CsPbBr2Cl [#123], (100) in-plane biaxial strain of +0.8%
functional: PBEsol
directionally averaged hole effective mass (harmonic mean): 0.155 m₀
strain energy: 0.800 meV per atom
mean in-plane normal stress in the tension-positive convention: 0.458 GPa

HfSnS4 [#164]
functional: LDA
conduction-band effective mass: 0.42 m₀

WTiO4 [#65]
functional: PBEsol
average volume per atom: 11 A^3/atom

CaPdBr6 [#148]
functional: PBE
C13: 18.55 GPa
C33: 39.58 GPa
C44: 12.45 GPa
Poisson's ratio (Voigt–Reuss–Hill average): 0.306
polycrystalline longitudinal sound velocity: 2.715 km s⁻¹
vt (polycrystal): 1.437 km s⁻¹

SnGeSb4Te8 [#166]
functional: PBEsol
remark: doubtful: the gap is so narrow that the bands may be crossed or inverted
calculated direct gap Eg,dir: 0.111 eV

La2AlLuO6 [#6]
functional: SevenNet-0 (machine-learned potential)
minimum optical phonon frequency ω_min at the Γ point (imaginary modes negative): 80.43 cm⁻¹

CoPt3Ge4 [#6], (001) in-plane biaxial strain of +0.75%
functional: PBE
average volume per atom: 16 A^3/atom

In3GaAs4 [P-43m], on the lattice of In3GaSb4
functional: PBE
remark: doubtful; without LO-TO splitting
highest-frequency Γ mode without LO–TO splitting: 143 cm⁻¹

BaSc2SnO6 [#155]
functional: PBE
conduction-band effective mass: 0.40 m₀

CrN [P-6m2], -2.4% biaxial strain in the (11-20) plane
functional: AM05
calculated electronic band gap: 0.0 eV

BeGeS3 [#160], (0001) in-plane biaxial strain of -0.8%
functional: PBE+D3(BJ)
a-axis lattice constant: 3.395 angstrom
length of lattice vector c: 27.56 angstrom
mass density: 3.220 g/cm³
mean nearest-neighbor separation: 2.229 angstrom
distance from sulfur to the closest atom in its first coordination shell: 1.960 angstrom
maximum distance from S to its first-shell neighbors: 2.409 angstrom

BaSnTi2O6 [#123]
functional: PBEsol
enthalpy of formation: -2.8 eV/atom

CrWN2 [#187]
functional: PBEsol
remark: not the ground state; doubtful
enthalpy of formation: -0.5 eV/atom

Ba3Ag2 [R-3], +2% uniaxial strain along [11-20]
functional: PBEsol
length of lattice vector c: 18.90 angstrom
mass density: 5.303 g/cm³
mean nearest-neighbor separation: 3.223 angstrom
distance from barium to the closest atom in its first coordination shell: 3.364 angstrom
maximum distance from Ba to its first-shell neighbors: 4.057 angstrom
⟨ε⊥⟩: -0.490 %

hexagonal cadmium sulfide, applied [11-20]–[0001] shear of +4.5%
functional: Stillinger-Weber (force field)
strain energy: 6.132 meV per atom
shear stress component: 1.778 GPa

ordered Ge0.25Si0.75O2 [#5], (100) in-plane biaxial strain of -2%
functional: PET-OMat-S+D3(BJ) (machine-learned potential)
strain energy: 1.612 meV per atom
mean in-plane normal stress in the tension-positive convention: -0.962 GPa

W2Nb2Se7Te [#6], +3% equibiaxial strain in (001), other strain components zero
functional: r2SCAN+D3(BJ)
N(E) within ~0.4 eV of EF: 0.417 states/eV per atom
strain energy: 23.26 meV per atom
mean in-plane normal stress in the tension-positive convention: 5.506 GPa

ordered ScSe0.75S0.25 [#221]
functional: PET-OMat-S (machine-learned potential)
average volume per atom: 20 A^3/atom

15R-silicon carbide, +0.5% [0001] uniaxial strain
functional: PET-OMAD-S (machine-learned potential)
average volume per atom: 10 A^3/atom
experiment: unstrained SiC (P3m1): volume = 10.33 Å³/atom (diffraction)

SnGeS2Se2, free-standing 2D crystal
functional: PBE+D3(BJ)
remark: doubtful
electron affinity (EA): 5.4 eV

CdSiSb2 [#156]
functional: LDA
remark: without LO-TO splitting
highest-frequency Γ mode without LO–TO splitting: 342 cm⁻¹

Pt4ZrSe10 [#164]
functional: PBE+D3(BJ)
average volume per atom: 21 A^3/atom

NiCoB2 [#11], -1% [100] uniaxial strain
functional: PBEsol
average volume per atom: 8 A^3/atom

LuTi2S4I [#123]
functional: PBE
average volume per atom: 25 A^3/atom

MoRu2Al [#225], with the lattice vectors of TaRu2Al
functional: PW91
N(E) within ~0.2 eV of EF: 1.032 states/eV per atom
⟨vF⟩: 2.260 10⁵ m/s

MoZrSe4 [P-6m2], -2% biaxial strain in the (0001) plane
functional: rev-vdW-DF2
strain energy: 10.71 meV per atom
mean in-plane normal stress in the tension-positive convention: -3.800 GPa

In3GaTe3Se [#71], uniaxial strain ∥ [100]: +2.4%, transverse dimensions constant
functional: PBEsol
N(E) within ~0.2 eV of EF: 0.410 states/eV per atom
longitudinal stress in uniaxial tension (+) or compression (−): 2.147 GPa

In3GaSe3S [#156], (0001) in-plane biaxial strain of +1%
functional: PBE+D3(BJ)
a-axis lattice constant: 3.959 angstrom
length of lattice vector c: 16.32 angstrom
mass density: 5.121 g/cm³
mean nearest-neighbor separation: 2.591 angstrom
distance from sulfur to the closest atom in its first coordination shell: 2.552 angstrom
maximum distance from S to its first-shell neighbors: 2.552 angstrom

HfTaSi [Pnma]
functional: PBE
N(E) within ~0.4 eV of EF: 0.500 states/eV per atom

In3B4As3Sb4 [#160]
functional: PET-OMAD-S (machine-learned potential)
incompressibility: 69 GPa

Li3AuBr4 [#139]
functional: PBE
incompressibility: 30 GPa

tantalum disulfide (TaS2), free-standing 2D crystal, +1% equibiaxial in-plane strain
functional: PBE
N(E) within ~0.2 eV of EF: 0.791 states/eV per atom
strain energy: 3.320 meV per atom
mean in-plane stress (σxx + σyy)/2 (negative in compression): 1.524 N/m